C8H16CuN8Ni (P-1): theory against experiment

### Volume
| source | value | notes |
|---|---|---|
| r2SCAN+rVV10 | 9.27 Å³/atom | calculated |
| expt. | 10.11 Å³/atom | diffraction |